First-principles data

At the HSE06 level, β-calcium tetrahydroborate (space group P4₂/m) shows a total magnetic moment per atom of 0.00 μB/atom.
At the PBEsol+U+V (U and V by linear response) level, trigonal WVNaCl₆ (space group P312) (element: W) shows a highest PBEsol+U+V on-site magnetic moment of 2.46 μB.
According to r²SCAN+U, NaMnOF (space group P3m1) has a mean atomic volume of 13.2 Å³/atom.
At the r2SCAN level, monoclinic VCr₄MgS₈ (space group P2/m) shows a site magnetic moment (max.) of 2.68 μB, a magnetic polarization J of 0.00 T and a magnetic energy difference ΔE = E_other − EFM (lowest-energy other order) of -89.5 meV per magnetic atom.
At the r2SCAN level, monoclinic BiPtCs (space group P2₁/m) (NSP calculation) shows a calculated electronic band gap of 0.00 eV.
According to r2SCAN, tetragonal Fe₂Ba₂OTe₂F₂ (space group I4/mmm) has a total magnetic moment per atom of 0.00 μB/atom.
According to HSE06, trigonal V₂AlK₃O₈ (space group P3̄m1) has a calculated electronic band gap of 4.91 eV.
At the HSE06 level, rhombohedral CrKSe₂ (space group R3̄m) shows a calculated electronic band gap of 1.61 eV.
According to HSE06, rhombohedral BiLaBa₂O₆ (space group R3̄) has a calculated minimum vertical gap between the valence and conduction bands of 3.80 eV. Experiment gives BiLaBa2O6 (C2/m) a band gap of 1.6 eV (optical absorption).
According to r²SCAN+rVV10, tetragonal uranium dibismuthide (space group P4/nmm) has a total magnetic moment per atom of 0.00 μB/atom.
According to HSE06, ZnC2O4 (space group P21/c) has a total magnetic moment per atom of 0.00 μB/atom.
At the HSE06 level, YTaN3 (space group Pbam) shows a calculated minimum vertical gap between the valence and conduction bands of 1.80 eV.
At the r2SCAN level, orthorhombic InIrTh (space group Pnma) shows a B0 of 125 GPa.
At the HSE06 level, tetragonal PtLu₂SrO₅ (space group P4/mbm) shows a calculated minimum vertical gap between the valence and conduction bands of 4.39 eV.
At the r²SCAN+rVV10 level, Mg2V3O6 (space group C2/m) shows a site magnetic moment (max.) of 1.69 μB, a magnetic polarization J of 0.00 T and a magnetic energy difference ΔE = E_other − EFM (lowest-energy other order) of -150 meV per magnetic atom.
According to PBE, rhombohedral AlPt₂Tb (space group R3̄m) has an enthalpy of formation of -1.16 eV/atom.